Calculated properties

monoclinic BiSb5Se3Te6 in Cm | PBE+D3(BJ) | formation energy per atom -0.21 eV/atom
monoclinic WTaSe4 in C2/m, freestanding sheet, 1-layer | SevenNet-0 (machine-learned potential) (remark: doubtful: it includes the strain energy of another functional's geometry) | formation energy per atom -0.73 eV/atom
orthorhombic RuFe3 in Imm2 | DFT (PBEsol) | formation energy per atom 0.05 eV/atom
monoclinic ordered Hf0.5Ti0.5GeTe4 in Cm | optB88-vdW (remark: doubtful: it includes the strain energy of another functional's geometry) | formation energy per atom -0.42 eV/atom
cubic Sr6N2BiSb in Fm-3m | PBE+D3(BJ) (remark: doubtful: it includes the strain energy of another functional's geometry) | formation energy per atom -0.97 eV/atom
trigonal Sn3TiO8 in P3m1 | optB88-vdW (remark: doubtful: it includes the strain energy of another functional's geometry) | formation energy per atom -1.58 eV/atom
rhombohedral ordered Cs0.5Rb0.5O3Cl in R3m | DFT-LDA (remark: doubtful: it includes the strain energy of another functional's geometry) | formation energy per atom -1.05 eV/atom
orthorhombic W2NbO8 in Amm2 | DFT (PBEsol) (remark: doubtful: it includes the strain energy of another functional's geometry) | formation energy per atom -2.34 eV/atom
rhombohedral ordered Ga0.5Al0.5Sb0.5As0.5 in R3m | PET-OMat-S (machine-learned potential) | formation energy per atom -0.26 eV/atom
Mg3Ni20B6 in Fm-3m | DFT (PBEsol) | formation energy per atom -0.34 eV/atom
rhombohedral NiCo3Fe2O8 in R-3m | RPBE (remark: doubtful: it includes the strain energy of another functional's geometry) | formation energy per atom -0.93 eV/atom
monoclinic ordered Ge0.4Si0.6 in C2/m | MACE-MPA-0 (machine-learned potential) | formation energy per atom 0.02 eV/atom
trigonal CuNiCo in P3m1 | DFT (PBE) (remark: doubtful: it includes the strain energy of another functional's geometry) | formation energy per atom 0.08 eV/atom
β-molybdenum(IV) telluride | MACE-MPA-0 (machine-learned potential) (remark: doubtful: it includes the strain energy of another functional's geometry) | formation energy per atom -0.26 eV/atom [experiment: formation enthalpy = -0.2902 eV/atom (powder, 298.15 K, quoted from O'Hare and Hope)]
monoclinic MoTiGeSi3 in C2 | DFT (PBE) (remark: doubtful: it includes the strain energy of another functional's geometry) | formation energy per atom -0.38 eV/atom
monoclinic NiCoGeSi in P21/m | DFT (PBEsol) | formation energy per atom -0.48 eV/atom
rhombohedral WVCN in R3m | DFT (PBE) | formation energy per atom -0.34 eV/atom
monoclinic ordered LiGeTa0.25Nb0.75O5 in Pm | DFT (PBE) | formation energy per atom -2.28 eV/atom
rhombohedral AlInS3 in R3c | DFT (PBE) | formation energy per atom -0.76 eV/atom
triclinic In4AsPO10 in P1 | DFT (PBE) | formation energy per atom -1.59 eV/atom
orthorhombic TiV2Hf2N5 in Immm | DFT (PBE) (remark: doubtful: it includes the strain energy of another functional's geometry) | formation energy per atom -1.40 eV/atom
monoclinic HfIn3Sc3MgO12 in C2 | DFT-LDA (remark: doubtful: it includes the strain energy of another functional's geometry) | formation energy per atom -2.82 eV/atom
3R-NbSe2 in R3m | DFT-LDA | formation energy per atom -0.89 eV/atom
rhombohedral Sn3SiGe3C in R3m | PET-OMat-S (machine-learned potential) | formation energy per atom 0.33 eV/atom
trigonal GaIn2As3 in P3m1 | MACE-MPA-0 (machine-learned potential) | formation energy per atom -0.26 eV/atom
rhombohedral ordered Sc0.75Al0.25N in R-3m | DFT (PBEsol) | formation energy per atom -1.87 eV/atom
ordered Bi2Te0.5S2.5, freestanding sheet | PET-MAD-S 1.6+D3(BJ) (machine-learned potential) | formation energy per atom -0.36 eV/atom
orthorhombic ordered Sc0.4In0.2Al0.4N in Imm2 | DFT (PBEsol) | formation energy per atom -1.25 eV/atom
hexagonal molybdenum monophosphide | DFT (PBEsol) | formation energy per atom -0.77 eV/atom
monoclinic SnGe4Si4C3 in Cm | DFT (PBE) | formation energy per atom 0.39 eV/atom
orthorhombic ordered In0.5Ga0.5As0.75Sb0.25 in Amm2 | PET-OMAD-S (machine-learned potential) | formation energy per atom -0.18 eV/atom
3C-carborundum | PET-MAD-S 1.6 (machine-learned potential) | formation energy per atom -0.34 eV/atom [experiment: formation enthalpy = -65.3 kJ/mol (cubic, beta, 298.15 K)]